Computed values

Within PBEsol, K3RbBeAs2 (space group #160) (remark: doubtful) is found to have an average electronic part of the relative permittivity of 4.746 and a directionally averaged long-wavelength refractive index of 2.179.
TaCoGe (space group #129) was studied in r2SCAN, where its cell volume per atom equals 14.0 Å^3/atom.
InGaSTe (space group #164) (biaxially strained by -1.5% in the (0001) plane, cell otherwise fixed) was studied in r2SCAN+D3(BJ), where its mean nearest-neighbour distance equals 2.554 angstrom, its shortest bond length from In to its first coordination sphere equals 2.602 angstrom and its distance from In to its farthest first-shell neighbor equals 2.759 angstrom.
L10 AuCu (space group #123) (uniaxially strained by -2% along [100]) was studied in r2SCAN, where its c-axis lattice parameter equals 3.582 angstrom, its density equals 14.94 g/cm³, its mean nearest-neighbour distance equals 2.694 angstrom, its shortest bond length from Au to its first coordination sphere equals 2.694 angstrom, its distance from Au to its farthest first-shell neighbor equals 2.937 angstrom and its mean ε_trans equals 0.878 %. As measured, unstrained AuCu (tetra-auricupride, P4/mmm) has a density of 15.03 g/cm³. As measured, unstrained AuCu (P4/mmm) has a = 2.8, c = 3.67 Å (X-ray diffraction).
Within PET-MAD-S 1.6 (machine-learned potential), HfTi2C2 (space group R-3m) is found to have an elastic constant C44 of 59.25 GPa and a Poisson's ratio from the Hill-averaged bulk and shear moduli of 0.256.
Within r2SCAN, ScYN2 (space group #164) is found to have a bulk modulus B of 187 GPa.
Within TASK, InGa2AlP4 (space group #111) (+0.5% isotropic strain within the (001) plane) is found to have a calculated band gap of 2.17 eV.
Mg2HgZnS4 (space group R3m) was studied in DD-PBE0, where its calculated band gap equals 2.45 eV.
vanadium pentasulfide (space group #11) (+1% isotropic strain within the (001) plane) was studied in TPSSh, where its calculated lowest direct band-gap energy E_dir equals 0.421 eV.
Within WC, Ta2MnRu (space group #225) is found to have an electronic DOS in a window of about ±0.2 eV centered on the Fermi energy of 1.036 states/eV per atom and an average Fermi velocity of 2.912 10⁵ m/s.
Y2ZrN2 (space group #166) was studied in RPA@r2SCAN, where its E_f equals -1.44 eV/atom.
Within HSE06, NiAs-type NbS (space group P63/mmc) (-2% uniaxial strain along [1-100]) is found to have an electronic DOS in a window of about ±0.2 eV centered on the Fermi energy of 0.542 states/eV per atom, an average Fermi velocity of 6.677 10⁵ m/s, a strain energy of 3.952 meV atom⁻¹ and a uniaxial stress (tension positive) of -4.359 GPa.
Ta2MoWC2 (space group #156) was studied in PBEsol, where its cell volume per atom equals 12.9 Å^3/atom.
Within PBEsol, ordered W0.5Mo0.5 (space group #11) is found to have an E_f of 0.00 eV/atom.
Within PET-OMAD-S (machine-learned potential), GaPSSe3 (space group P1) is found to have a cell volume per atom of 24.4 Å^3/atom.
Within SevenNet-l3i5 (machine-learned potential), VCrIr3Mn3 (space group #187) (uniaxially strained by -1% along [11-20]) (remark: without LO-TO splitting) is found to have an ω_max(Γ) of 317 cm^-1.
Sr2SeF2 (space group I4/mmm) was studied in PBEsol+D4+SOC, where its cell volume per atom equals 19.8 Å^3/atom.
Within SCAN, Li2NiO2 (space group P-3m1) is found to have a largest atomic spin magnetic moment of 1.675 μ_B.
Ge2C (space group #119) was studied in LDA, where its electronic DOS in a window of about ±0.2 eV centered on the Fermi energy equals 0.053 states/eV per atom.
V2MoAu (space group P4/mmm) was studied in PET-MAD-S 1.6 (machine-learned potential), where its wavenumber of the lowest-lying optical phonon at the Brillouin zone centre (negative if imaginary) equals 114.6 cm^-1.
Li2CdSiSe2STe (space group #8) was studied in SevenNet-l3i5 (machine-learned potential), where its cell volume per atom equals 25.2 Å^3/atom.
Mg4LaZn (space group #123) was studied in PBEsol, where its E_f equals -0.06 eV/atom.
Within r2SCAN+SOC, Mg2Pd3Sb (space group P-3m1) is found to have an electronic DOS in a window of about ±0.2 eV centered on the Fermi energy of 0.329 states/eV per atom.
Cs2AgTaSe4 (space group #70) (uniaxially strained by +1% along [010]) was studied in r2SCAN, where its wavenumber of the lowest-lying optical phonon at the Brillouin zone centre (negative if imaginary) equals 13.38 cm^-1.
YFCl2 (space group P63/mmc) was studied in LDA, where its E_f equals -3.16 eV/atom.
Zr2TiPtSi4 (space group #6) was studied in PBEsol, where its E_f equals -0.76 eV/atom.
ordered Si0.5Sn0.5 (space group #187) was studied in HSE06, where its calculated band gap equals 0.69 eV.
Within WC, MgHfPtZn (space group #216) is found to have a wavenumber of the lowest-lying optical phonon at the Brillouin zone centre (negative if imaginary) of 99.32 cm^-1.
KTlPbI4 (space group #8) was studied in N12 (remark: doubtful), where its hole eff. mass (directional harmonic avg.) equals 0.710 m₀.
Within LDA, HfTiCu4In2 (space group P4/mmm) is found to have an electronic DOS in a window of about ±0.2 eV centered on the Fermi energy of 0.419 states/eV per atom.
Within HISS, MgPb2SnS4 (space group P2/m) (-1.2% uniaxial strain along [100]) is found to have a cell volume per atom of 23.6 Å^3/atom.
Within PBEsol, Mg3STe2 (space group #164) is found to have a cell volume per atom of 22.8 Å^3/atom.